First-principles data

4H-SiC, doped with 10^19.5 cm⁻³ Al, grown at 1850 °C with anion share 1 was studied in HSE06 with charged-cell correction, where its acceptor level equals 0.213 eV.
Within r2SCAN, ScNi in Pnma, No. 62 (spin polarisation off) is found to have a density of 5.28 g/cm³, a cohesive energy of 4.79 eV/atom and a states at Fermi level of 0.694 per eV per atom.
InSnF7 in P-1, No. 2 was studied in r2SCAN+rVV10, where its density equals 5.28 g/cm³ and its cohesive energy equals 4.11 eV/atom.
The (011) surface of orthorhombic NiGe in Pnma was studied in learned potential, on a structure that it relaxed and DFT didn't, where its adsorption energy of H by a learned potential, on a structure that it relaxed and DFT didn't equals -0.22 eV, its adsorption energy of O by a learned potential, on a structure that it relaxed and DFT didn't equals 0.62 eV and its adsorption energy of H less that of O by a learned potential, on a structure that it relaxed and DFT didn't equals -0.84 eV.
TaON (201) in P2_13, No. 198 was studied in r2SCAN (remark: perhaps lowered by a distortion), where its surface energy equals 1.01 J/m².
Within r2SCAN+rVV10, Tl2CaXeSe2 in R-3m is found to have a volume of 35.3 Å³ per atom.
Na3YCl6 in Fddd, No. 70 (metal: Na) was studied in r2SCAN+rVV10, where its reduction limit against Na equals 0.81 V, its capacity for Na of the first step of reduction equals 108 mAh/g, its oxidation limit against Na equals 4.22 V and its capacity for Na of the first step of oxidation equals 96 mAh/g.
Zr2SnC MAX phase was studied in r2SCAN+rVV10, where its volume equals 17.9 Å³ per atom.
NaAlGe (001) in P4/nmm, No. 129 was studied in r2SCAN, where its surface energy equals 0.26 J/m².
Within r2SCAN, Hf2CS MAX phase (0001) is found to have a work function of 5.19 eV.
Within DD-RSH-CAM, with the vacuum from r2SCAN+rVV10, Th2COSe (11-20) in P3m1, No. 156 is found to have an ionisation energy by DD-RSH-CAM of 3.77 eV and an electron affinity by DD-RSH-CAM of 1.74 eV.
Within VASP (PBEsol with hybrid band edges), zinc-doped GaP with a dopant concentration of 10^18.3 cm⁻³, annealed at 475 °C after growth at 900 °C, an anion share of 0.33 and a hydrogen partial pressure of 10^−1 bar is found to have a log10 of the holes per cm³ of 18.16, a log10 of the solubility per cm³ of 19.48 and a supersaturation of -0.422 eV.
Within HSE06, with the vacuum from r2SCAN+rVV10, CuAlSiSe4 (001) in I-4, No. 82 is found to have an ionisation energy by HSE06 of 5.44 eV and an electron affinity by HSE06 at the most stable face of 3.14 eV.
Li2SnTeO6 in C2, No. 5 was studied in r2SCAN, where its density equals 5.07 g/cm³, its energy above competing phases equals 17 meV/atom and its cohesive energy equals 4.30 eV/atom.
the Cd primary knock-on atom in GaSb strained by −2.5% was studied in VASP (LDA), where its displacement threshold equals 6.78 eV, its least electron energy that displaces equals 274 keV, its energy of the Frenkel pair equals 2.54 eV and its barrier against return equals 0.312 eV.
Within r2SCAN, ReRh2Ir in I4/mmm, No. 139 is found to have a density of 17.32 g/cm³, a cohesive energy of 6.44 eV/atom and a states at Fermi level of 1.248 per eV per atom.
B-doped Si (10^19.71 cm⁻³) grown at 1200 °C was studied in our DFT code (r2SCAN) (remark: in holes, at the solubility limit), where its log10 of the doping limit per cm³ equals 20.15.
AcCuSi in P-6m2 was studied in r2SCAN, where its magnetic moment equals 0.00 μB per atom.
Within r2SCAN+rVV10, BaTh4Co4 in Pmmn is found to have a magnetic moment of 0.00 μB per atom.
ScWReO8 in P3m1, No. 156 was studied in rev-vdW-DF2, where its density equals 4.93 g/cm³ and its energy above competing phases equals 0 meV/atom.
Experiment gives LaCoO3 (Pm-3m) a volume of 11.15 Å³/atom (diffraction). rhombohedral perovskite LaCoO3 was studied in r2SCAN+U, where its volume equals 11.2 Å³ per atom.
K2MgCl4 in I4/mmm was studied in DD-RSH-CAM, where its calculated excess of the least direct gap over the band gap by DD-RSH-CAM equals 0.26 eV.
GdZrSb (001) in I4/mmm, No. 139 was studied in RPBE, where its barrier to splitting adsorbed N2 in RPBE equals 2.70 eV, its barrier to splitting gaseous N2 in RPBE equals 2.32 eV, its energy of N2's fragments side by side in RPBE equals 1.04 eV, its transition-state energy for splitting N2 in RPBE equals 2.32 eV and its adsorption energy of whole N2 in RPBE equals -0.38 eV.
Within r2SCAN, InMo6S8 Chevrel phase is found to have a formation energy of -0.77 eV per atom.
Within the learned potential PET-MAD (on structures that it relaxed and DFT didn't), Sr2AlNbO6 in Fm-3m, No. 225 (ion: H, by: interstitial) is found to have a migration barrier for interstitial H, by a learned potential of 0.53 eV and a migration barrier for interstitial H in all three directions, by a learned potential of 0.53 eV.
Er4Pt3 in R-3m was studied in r2SCAN, where its formation energy equals -1.24 eV per atom.
Within RPBE, SmRu2CP (112) in Cmcm, No. 63 is found to have an adsorption energy of N by RPBE of -0.36 eV.
Within r2SCAN+rVV10, NbOF3 in Imm2, No. 44 is found to have a density of 4.30 g/cm³, an energy above competing phases of 71 meV/atom and a cohesive energy of 5.67 eV/atom.
Ba2AgGe in Amm2, No. 38 was studied in r2SCAN (remark: the magnetic order is undecided), where its largest atomic moment equals 0.07 μB, its magnetisation equals 0.05 T, its size of the spin polarisation at Fermi level equals 11 % and its lead of parallel spins over the best other order equals 2 meV per magnetic atom.
B2 RuSi (211) was studied in r2SCAN, where its work function equals 4.60 eV.
When YbB2 (P6/mmm) is measured, the density is 9.47 g/cm³ (hexagonal, theoretical density). Within PBE, YbB2 in P6/mmm, No. 191 is found to have a density of 9.31 g/cm³, an energy above competing phases of 35 meV/atom, a cohesive energy of 5.12 eV/atom and a states at Fermi level of 1.14 per eV per atom.
Within r2SCAN, CsNa3TiO4 in Cmcm is found to have a volume of 16.2 Å³ per atom.